First-principles data

PBE run on LaLuTa2O8 (C2), +1% biaxial strain in the (001) plane (remark: doubtful) finished: conduction-band effective mass = 1.57 m0
PET-OMAD-S (machine-learned potential) run on C, two-dimensional structure, +4.8% in-plane uniaxial strain perpendicular to the shortest lattice vector, other dimensions fixed finished: strain energy E_s = 60.67 meV/atom, uniaxial stress as force per unit width (positive for tension) = 14.83 N/m
MACE-MPA-0 (machine-learned potential) run on Sc₃BiO₆ (No. 146), ε_[0001] = +1%, uniaxial finished: mean atomic volume = 13.2 Å^3/atom
PET-OMat-S (machine-learned potential) run on Ta₃SiC₄ (No. 215) finished: lowest ω_opt(Γ) (< 0 if imaginary) = 116.1 1/cm
HSE06 run on wurtzite InAs (No. 186) finished: calculated band gap = 0.00 eV; vs measured: InAs (wurtzite, P63mc): band gap = 0.44 eV (nanostructure, 300 K, polarized photocurrent spectroscopy)
PBEsol run on ordered Ge₁.₅Si₁.₅N₄ (No. 6), +1.5% (001) biaxial strain (remark: doubtful) finished: strain energy E_s = 6.177 meV/atom
PET-MAD-S 1.6 (machine-learned potential) run on ferroelectric LiTaO₃ finished: polycrystalline shear modulus in the Voigt-Reuss-Hill approximation = 89.02 GPa, Young's modulus E in the Hill approximation = 216.4 GPa, C11 = 231.4 GPa, C12 = 49.11 GPa, C13 = 80.67 GPa, C33 = 267.3 GPa; vs measured: shear modulus = 92.02 GPa (trigonal, 298 K, Hill average of measured adiabatic single-crystal elastic constants), Young's modulus = 200 GPa (approximate value), C11 = 232.8 GPa (single crystal), C12 = 47 GPa (trigonal, single crystal, constant electric field), C13 = 80 GPa (trigonal, single crystal, 293 K, ultrasonic), C33 = 275 GPa (single crystal, 298 K)
PBE run on MoFe₂Al (No. 139) finished: mean density of states in a window of roughly ±0.4 eV centred on E_F = 0.669 states/eV per atom, largest local magnetic moment (spin contribution) = 1.275 μ_B
PBEsol run on LiAuRe₂O₈ (No. 82) finished: mean atomic volume = 13.2 Å^3/atom
r2SCAN+SOC run on SnGeC₃ (No. 160) (remark: doubtful: it includes the strain energy of another functional's geometry) finished: ΔE_f = 1.01 eV per atom
LDA run on RhCo (No. 187), +1% (0001) biaxial strain (remark: doubtful) finished: strain energy E_s = 3.888 meV/atom, avg. in-plane stress (+ = tension) = 5.161 GPa
PBE run on TlNa₂AgO₂ (No. 107) finished: conduction-band effective mass = 1.02 m0